| Crystal | Space group | Case | Functional | Remark | Maximum zone-center phonon frequency (no LO-TO splitting) [1/cm] | measured |
|---|---|---|---|---|---|---|
| rutile-type NiF<sub>2</sub> | - | - | PBEsol+U | without LO-TO splitting | 536 | - |
| AlGaNAs | P3m1, no. 156 | using the GaAlNP cell parameters | PBEsol | doubtful: differences from other cells or methods may come from unequal k-meshes, smearings or other settings; without LO-TO splitting | 572 | - |
| PtCuCoTi | P4mm, no. 99 | - | PET-OMat-S (machine-learned potential) | without LO-TO splitting | 224 | - |
| Al<sub>4</sub>Cu<sub>2</sub>CoIr | Cmm2, no. 35 | - | MACE-MPA-0 (machine-learned potential) | without LO-TO splitting | 471 | - |
| ReMo<sub>3</sub>S<sub>8</sub> | P-6m2, no. 187 | - | GFN1-xTB (tight binding) | doubtful: it relaxed to a cell whose proportions differ from the given one's by over 8%; without LO-TO splitting | 403 | - |
| AlAg | P-6m2, no. 187 | - | r2SCAN | without LO-TO splitting | 260 | - |
| HfO<sub>2</sub> | Pbca, no. 61 | - | PBE | without LO-TO splitting | 767 | HfO2 (P21/c): highest zone-centre phonon = 773 cm⁻¹ (Raman scattering) |
| hcp Ag | P6<sub>3</sub>/mmc, no. 194 | - | PET-OMat-S (machine-learned potential) | without LO-TO splitting | 158 | - |
| HfSiC<sub>2</sub> | P6<sub>3</sub>mc, no. 186 | - | LDA | without LO-TO splitting | 827 | - |
| Zn<sub>5</sub>Mg<sub>3</sub>Y<sub>2</sub> | Amm2, no. 38 | - | PET-MAD-S 1.6 (machine-learned potential) | without LO-TO splitting | 316 | - |
| BP | P-6m2 | - | r²SCAN+rVV10 | without LO-TO splitting | 988 | BP (zinc blende, F-43m): highest zone-centre phonon = 794 cm⁻¹ (300 K, Raman scattering) |
| Sn<sub>2</sub>ZrHfSe<sub>8</sub> | - | isolated sheet, ΔL/L<sub>0</sub> = +2.4% along the in-plane direction orthogonal to a shortest lattice vector, other dimensions clamped | PBEsol | without LO-TO splitting | 230 | - |
| SnGeSi<sub>6</sub> | P-42m, no. 111 | - | r2SCAN | without LO-TO splitting | 474 | - |
| VYO<sub>3</sub> | Pm-3m, no. 221 | - | PBE | not the ground state; without LO-TO splitting | 678 | - |
| cubic WO<sub>3</sub> | - | - | LDA | without LO-TO splitting | 597 | - |
| WNb | Cmmm, no. 65 | uniaxial strain ε = -1.5% along [010] | PBEsol | without LO-TO splitting | 236 | - |
| MgCdInGa3O8 | R3m | - | SevenNet-l3i5 (machine-learned potential) | without LO-TO splitting | 663 | - |
| NiCoIrSi<sub>6</sub> | P3m1, no. 156 | - | SevenNet-0 (machine-learned potential) | without LO-TO splitting | 378 | - |
| ZnSrOTe | Cmcm, no. 63 | - | PBE | without LO-TO splitting | 614 | - |
| MoWO<sub>6</sub> | P2<sub>1</sub>, no. 4 | +1.6% isotropic strain within the (001) plane | PBEsol | without LO-TO splitting | 1011 | - |
| α′-Ag3In | Pm-3m | - | MACE-MPA-0 (machine-learned potential) | without LO-TO splitting | 132 | - |
| NbLaBa<sub>2</sub>O<sub>6</sub> | C2/m, no. 12 | - | PBEsol | without LO-TO splitting | 753 | - |
| Al<sub>2</sub>BiTiO<sub>6</sub> | R32, no. 155 | - | MACE-MPA-0 (machine-learned potential) | without LO-TO splitting | 748 | - |
| Al<sub>5</sub>PtCo | Cm, no. 8 | - | EAM (force field) | without LO-TO splitting | 316 | - |